First-principles data

Formula, Symmetry, System, Functional, Remark, top zone-centre optical mode [1/cm], experiment
Li2InAlS2Se2, P1, -, DFT-HSE06, without LO-TO splitting, 428, -
GaAlPAs, "R3m, No. 160", uniaxial [0001] strain of -3%, DFT-PBEsol, without LO-TO splitting, 444, -
anatase titanium(IV) oxide, -, -, PET-OMAD-S (machine-learned potential), without LO-TO splitting, 612, "highest zone-centre phonon 639 cm⁻¹ (anatase, powder, Raman)"
CuSn2GaO4, C2/m, +2% uniaxial strain along [001], DFT-HSE06, without LO-TO splitting, 644, -
tantalum disilicide, "Cmcm, No. 63", -, PET-OMAD-S (machine-learned potential), doubtful: it relaxed to a cell whose proportions differ from the given one's by over 8%; without LO-TO splitting, 441, -
AuAg₃In₂, "Pm, No. 6", -, DFT-PBEsol, without LO-TO splitting, 157, -
ordered In₀.₇₅Al₀.₂₅As, "R3m, No. 160", "uniaxially strained by +2.4% along [11-20], zero transverse strain", DFT-PBEsol, without LO-TO splitting, 343, -
Pt₆CdAg₃, "Pm, No. 6", ε_biax = +1.5% in the (010) plane, DFT-PBEsol, without LO-TO splitting, 202, -
Hg₃SSe₂, "I-4m2, No. 119", -, DFT-r2SCAN, without LO-TO splitting, 227, -
monoclinic dicopper tin trisulfide, -, "uniaxially strained by +1% along [001], zero transverse strain", DFT-r2SCAN, without LO-TO splitting, 351, -
CeIr, P63/mmc, -, DFT-r2SCAN, without LO-TO splitting, 170, -
Be₂Si₂Bi₃Sb, "C2, No. 5", -, PET-OMAD-S (machine-learned potential), without LO-TO splitting, 482, -
BaLa₂O₂, "I4/mmm, No. 139", -, DFT-HSE06, without LO-TO splitting, 374, -
monoclinic hafnium(IV) oxide, "P2₁/c, No. 14", -, DFT-r2SCAN, without LO-TO splitting, 782, highest zone-centre phonon 773 cm⁻¹ (Raman scattering)
Y₂ScInN₄, "P4/mmm, No. 123", ε_biax = +1.5% in the (001) plane, DFT-r2SCAN, without LO-TO splitting, 512, -
CaLa₂Ga₃, "P4/mmm, No. 123", "uniaxially strained by +2.4% along [001], zero transverse strain", DFT-r2SCAN, without LO-TO splitting, 172, -